Calculated properties

When tetragonal CuSnBi (I4mm) is calculated with BEEF-vdW, the volume per atom is 24.7 A^3/atom.
We ran LDA on C15 ZrCr2 and found that its volume per atom is 14.1 A^3/atom. In the lab, ZrCr2 (Fd-3m) shows a volume of 15.65 Å³/atom (diffraction).
When monoclinic CuNCO (Cm) (+1.2% uniaxial strain along [010]) is calculated with PET-MAD-S 1.6 (machine-learned potential), the volume per atom is 13.3 A^3/atom.
We ran N12 on monoclinic Ba2CaB2Se6 (C2/m) and found that its volume per atom is 27.0 A^3/atom.
We ran vdW-DF-C09 on monoclinic ZrTiSe4 (P2/m) and found that its volume per atom is 22.9 A^3/atom. Measurements on it find a volume of 23.13 Å³/atom (diffraction).
We ran r2SCAN on cubic ScPdNiGa (F-43m) and found that its volume per atom is 14.8 A^3/atom.
We ran r2SCAN on cubic Ca6VSO7 (F-43m) and found that its volume per atom is 15.2 A^3/atom.
When Cs4RbLiO2Se (P4/mmm) is calculated with r2SCAN, the volume per atom is 35.2 A^3/atom.
We ran r2SCAN+D3(BJ)-ATM on rhombohedral In7PAs4Sb2 (R3m) and found that its volume per atom is 29.6 A^3/atom.
We ran PET-OMat-S (machine-learned potential) on BaSrPb (P4/nmm) and found that its volume per atom is 44.7 A^3/atom.
We ran SevenNet-0 (machine-learned potential) on orthorhombic NiGe2 (Cmce) and found that its volume per atom is 15.3 A^3/atom.
When rhombohedral CdSnO3 (R3c) (R3 order with 100% unlike pairs) is calculated with SevenNet-l3i5 (machine-learned potential), the volume per atom is 13.0 A^3/atom.
We ran PBEsol on Ag2CdZn3Ga2S8 (P1) (at 8 GPa) and found that its volume per atom is 19.1 A^3/atom.
When rhombohedral CaInI3 (R3m) is calculated with rVV10, the volume per atom is 46.3 A^3/atom.
We ran r2SCAN on ZnCd3TeSe3 (R3m) and found that its volume per atom is 28.7 A^3/atom.
We ran HSE06+D3(BJ) on monoclinic C6Cl4S4 (P2_1/c) (+1.2% uniaxial strain along [001]) and found that its volume per atom is 20.0 A^3/atom.
We ran PET-OMat-S (machine-learned potential) on tetragonal HfTa2Ge2 (P4/mbm) (-2% uniaxial strain along [110]) and found that its volume per atom is 17.2 A^3/atom.
We ran r2SCAN on trigonal Fe2Co (P-3m1) (-1.2% biaxial strain in the (0001) plane) and found that its volume per atom is 11.3 A^3/atom.
When tetragonal Cd2Hg2ZnSe5 (I-4m2) (+2% uniaxial strain along [001]) is calculated with PET-OMAD-S (machine-learned potential), the volume per atom is 27.2 A^3/atom.
We ran PET-OMAD-S (machine-learned potential) on Ba2PbTiO6 (Fm-3m) and found that its volume per atom is 14.1 A^3/atom.
When rhombohedral In2Al3P5 (R3m) is calculated with GFN1-xTB (tight binding), the volume per atom is 23.4 A^3/atom.
When hexagonal Sc3RuIr2Al3 (P-62m) (-3.6% uniaxial strain along [0001]) is calculated with vdW-DF3-opt1, the volume per atom is 16.2 A^3/atom.
We ran PBEsol on cubic PbSiCl6 (Fm-3m) and found that its volume per atom is 32.0 A^3/atom.
When Zn4SSe2Te (Pmm2) is calculated with PET-MAD-S 1.6 (machine-learned potential), the volume per atom is 23.2 A^3/atom.